Q: What does DFT (PBEsol) give for NaCl-type strontium sulfide?
A: The calculated Eg is 2.32 eV.
In the lab, it shows a band gap of 4.1 eV.

Task: estimate the DFT (PBEsol) result for rhombohedral Bi2AlFeO6 (R3) (remark: not the ground state).
Answer: lattice constant a 5.474 Å, lattice parameter c 13.56 Å, volumetric mass density 8.451 g/cm³, mean nearest-neighbour (NN) spacing 1.996 Å, shortest Bi nearest-neighbour distance 2.307 Å and maximum first-shell Bi–neighbour separation r_max 2.458 Å

Task: estimate the SevenNet-l3i5 (machine-learned potential) result for orthorhombic ZrTa2NbN4 (Cmmm).
Answer: V/N 11.2 A^3/atom

Task: estimate the DFT (PBE) result for AgAl (P-6m2) (+1.6% uniaxial strain along [0001]).
Answer: V/N 17.0 A^3/atom
Experiment gives unstrained AgAl (R-3m) a volume of 17.18 Å³/atom (diffraction).

Q: What does CHGNet 0.3.0 (machine-learned potential) give for antiperovskite Fe3RhN (Pm-3m)?
A: The V/N is 11.2 A^3/atom.

Task: estimate the MACE-MPA-0 (machine-learned potential) result for tetragonal Ag2CuAl (P4/mmm) (pressure: 16 GPa).
Answer: V/N 13.9 A^3/atom

Task: estimate the MACE-MPA-0 (machine-learned potential) result for EuGe2-type barium disilicide (strained +3% in shear between [11-20] and [0001]).
Answer: wavenumber of the lowest-lying optical phonon at the Brillouin zone centre (negative if imaginary) 120.7 cm^-1

Task: estimate the DFT (PBEsol) result for tetragonal Ta2Nb3CN4 (I4/mmm).
Answer: V/N 10.6 A^3/atom

Q: What does WC give for B1 lead telluride?
A: The V/N is 33.3 A^3/atom.
Experiment gives it a volume of 33.73 Å³/atom (diffraction).

Q: What does r2SCAN meta-GGA give for trigonal TaWCrC (P-3m1) (uniaxial [0001] strain of -2.4%)?
A: The electronic density of states near the Fermi level (within about 0.2 eV) is 0.705 states/eV per atom.

Task: estimate the r2SCAN meta-GGA result for LaCo7O12 (Im-3).
Answer: largest single-site spin moment (m_max) 1.890 μB

Q: What does DFT (PBEsol) give for tetragonal yttrium niobate (P-4m2) (remark: doubtful)?
A: The hole effective mass mh* harmonically averaged over directions is 1.374 m0.

Q: What does GW (G0W0@PBE) give for orthorhombic FePI (Pmn2_1) (+2% strain along the [010] axis, no transverse cell relaxation)?
A: The calculated minimum direct band gap is 0.748 eV.

Q: What does DFT-LDA give for triclinic AgSnF6 (P-1) (-3% isotropic strain within the (001) plane)?
A: The V/N is 13.0 A^3/atom.
When unstrained AgSnF6 (P-1) is measured, the volume is 14.73 Å³/atom (diffraction).

Q: What does DFT (PBE) give for cubic KNaZn2F6 (Fm-3m) (uniaxial [001] strain of -3%)?
A: The volumetric mass density is 3.756 g/cm³, the mean nearest-neighbour (NN) spacing is 2.194 Å, the shortest K nearest-neighbour distance is 2.866 Å, the maximum first-shell K–neighbour separation r_max is 2.922 Å and the mean ε_trans is 0.866 %.

Q: What does revPBE+D3 give for a sheet of gallium nitride?
A: The hole effective mass mh* harmonically averaged over directions is 1.224 m0.

Task: estimate the r2SCAN meta-GGA result for rutile nickel fluoride (-0.8% isotropic strain within the (001) plane).
Answer: hole effective mass mh* harmonically averaged over directions 5.949 m0, largest single-site spin moment (m_max) 1.701 μB, strain energy 0.822 meV atom⁻¹ and ⟨σ∥⟩ (tension positive) -1.497 GPa
When unstrained NiF2 (rutile, P42/mnm) is measured, the ordered moment is 2 μB (for Ni).

Task: estimate the PBE+D3(BJ) result for tetragonal SnZnO2 (P4mm).
Answer: V/N 16.8 A^3/atom

Q: What does PBEsol+SOC give for alpha-cesium chloride (Pm-3m) (+1% isotropic strain within the (001) plane)?
A: The calculated Eg is 4.67 eV.
In experiments on unstrained CsCl (CsCl type, Pm-3m), the band gap is 8.3 eV (mostly low-temperature values).

Task: estimate the PET-OMat-S (machine-learned potential) result for LuPd2 (I4/mmm).
Answer: C44 32.41 GPa and Voigt-Reuss-Hill Poisson ratio ν_VRH 0.395

Task: estimate the DFT (PBEsol) result for SrZrC2I2 (Cm) (remark: doubtful: it includes the strain energy of another functional's geometry).
Answer: E_f -0.73 eV per atom

Q: What does HSE06 hybrid DFT give for monoclinic NaLiAs2Se4 (Cm)?
A: The calculated Eg is 0.91 eV.

Q: What does r2SCAN meta-GGA give for monoclinic Cs3La3Si2Br4 (Cc)?
A: The V/N is 41.3 A^3/atom.

Q: What does r2SCAN meta-GGA give for tetragonal ThNi2Ge2 (I4/mmm) (+1.5% (001) biaxial strain, out-of-plane dimension fixed)?
A: The electronic density of states near the Fermi level (within about 0.2 eV) is 0.536 states/eV per atom, the strain energy is 7.615 meV atom⁻¹ and the ⟨σ∥⟩ (tension positive) is 4.646 GPa.

Q: What does DFT (PBE) give for orthorhombic ZrFe6Al6 (Immm)?
A: The lattice constant a is 4.948 Å, the unit-cell parameter b is 8.414 Å and the lattice parameter c is 8.530 Å.

Q: What does DFT (PBEsol) give for orthorhombic Mg2BiSb3O12 (Cmm2)?
A: The ΘD (elastic) is 534.6 K.

Q: What does DFT (PBEsol) give for hexagonal LaHg2 (P6/mmm) (-2% isotropic strain within the (0001) plane) (remark: without LO-TO splitting)?
A: The maximum zone-center phonon frequency (no LO-TO splitting) is 131 cm^-1.

Q: What does DFT (PBEsol) give for monoclinic Ga4As3Sb (Cm)?
A: The V/N is 24.1 A^3/atom.

Task: estimate the DFT (PBE) result for hexagonal TaWAl (P-6m2).
Answer: electronic density of states at the Fermi level N(EF) 0.624 states/eV per atom and Fermi-surface average of vF 4.720 10⁵ m/s

Q: What does DFT (PBEsol) give for tetragonal Co2Pt3Si10 (I4/mmm)?
A: The E_f is -0.55 eV per atom.

Task: estimate the r2SCAN0 result for Li3AgC2O6 (C2/m) (at 12 GPa).
Answer: calculated minimum direct band gap 5.250 eV

Q: What does revPBE give for cubic lead metasilicate (Pm-3m)?
A: The Voigt-Reuss-Hill Poisson ratio ν_VRH is 0.244, the aggregate compressional wave velocity VP is 6.146 km s⁻¹, the polycrystalline transverse sound velocity is 3.575 km s⁻¹ and the ΘD (elastic) is 534.5 K.